r²SCAN+rVV10 gives SrNi$_{2}$P$_{2}$ (#139) a density of 5.36 g/cc, a cohesive energy E$_{c}$ of 4.65 eV atom⁻¹ and an electronic density of states at the Fermi level N(E$_{F}$) of 0.585 per eV per atom.

HSE06 gives US2O9 (P-1) a calculated direct band gap of 4.77 eV.

r2SCAN gives the (211) surface of Cu15Si4 (I-43d) a surface energy per unit area of 1.59 J/m2.

r2SCAN predicts that ZrZn$_{2}$In(111) (#123) has a r2SCAN E$_{ads}$(NH$_{3}$, molecular) of -0.92 eV.

r²SCAN+rVV10 gives Ca$_{5}$Al$_{2}$Sb$_{6}$(110) (#55) a surface energy per unit area of 0.75 J/m2.

r²SCAN+U gives KV$_{4}$O$_{9}$ (#7) (remark: the magnetic order is undecided) a net magnetic moment μ of 0.07 μ_B/atom.

r2SCAN gives AgTi$_{48}$S$_{24}$ (#6) (spin-paired calculation) a density of 4.90 g/cc, a cohesive energy E$_{c}$ of 5.24 eV atom⁻¹ and an electronic density of states at the Fermi level N(E$_{F}$) of 0.652 per eV per atom.

r²SCAN+rVV10 gives RbScBr$_{3}$ (#194) a heat of formation of -1.88 eV atom⁻¹.

r²SCAN+rVV10 predicts that Ba4P3 (Pbam) has a V/N of 33.5 Å^3/atom.

r2SCAN gives the Co interstitial in TaW$_{3}$ (#71) (remark: with the framework broken) an interstitial cobalt binding energy of -6.18 eV.

r2SCAN predicts that TaV$_{2}$O (#63) (spin-paired calculation) has a V/N of 12.1 Å^3/atom.

r²SCAN+U gives double perovskite Sr$_{2}$NiUO$_{6}$ a B$_{0}$ of 130 GPa.

r2SCAN gives Heusler Co2TiAl (Fm-3m) a V/N of 12.3 Å^3/atom.

r2SCAN predicts that Mo2AlSi3 (P4mm) has a V/N of 13.8 Å^3/atom.

r2SCAN gives K$_{2}$CuP$_{4}$O$_{12}$ (#14) a B$_{0}$ of 21 GPa.

When Ca2CoSi2O7 (P-421m) is measured, the ordered moment is 3.1 μB (for Co, give or take 0.2, at 2 K, by neutron diffraction, on a single crystal). HSE06 gives Co-åkermanite (Ca$_{2}$CoSi$_{2}$O$_{7}$) a maximum atomic magnetic moment μ$_{max}$ of 2.51 μ_B, a saturation magnetization of 0.00 T and a min(E$_{non}$-FM) − E$_{FM}$ of -3 meV per magnetic atom.

r2SCAN predicts that barium lanthanum indate (BaLaInO$_{4}$) (#29) has a net magnetic moment μ of 0.00 μ_B/atom.

r2SCAN predicts that SrMgSi(100) (#62) has a surface energy per unit area of 0.81 J/m2.

r²SCAN+rVV10 predicts that Sb3TeSe6 (P21/m) has a heat of formation of -0.14 eV atom⁻¹.

r²SCAN+rVV10 predicts that Mg2SnSiAs4 (I-4) has a density of 4.07 g/cc, an energy above the convex hull of competing phases of 3 meV per atom and a cohesive energy E$_{c}$ of 3.42 eV atom⁻¹.

r²SCAN+rVV10 predicts that HfTi$_{2}$O(001) (#65) has a work function φ of 3.76 eV.

the study of adsorption in HSE06 (starting from r²SCAN's structures) gives the (0001) surface of Zr4InC3 (P63/mmc) a HSE06-calculated hydrogen adsorption energy ΔE_H of -1.52 eV, a HSE06-calculated nitrogen adsorption energy ΔE_N of -3.06 eV and a difference in adsorption energies (H minus N) at the HSE06 level of 1.535 eV.

r2SCAN predicts that SrCu2Zn9 (I41/amd) has a heat of formation of -0.22 eV atom⁻¹.

r²SCAN+rVV10 gives ordered BeTe$_{0.6}$Se$_{0.4}$ (#119) a net magnetic moment μ of 0.00 μ_B/atom.